Simulation summary

* zinc-blende ZnS (F-43m, no. 216), uniaxial strain ∥ [001]: -1.6%: PET-OMAD-S (machine-learned potential) volume 19.1 Å3/atom; vs observed: unstrained ZnS (F-43m): volume 19.78 Å³/atom (diffraction)
* ZnSiN2 (R3m): PET-OMat-S+D3(BJ) (machine-learned potential) (remark: without LO-TO splitting) highest Γ-point phonon frequency 1010 1/cm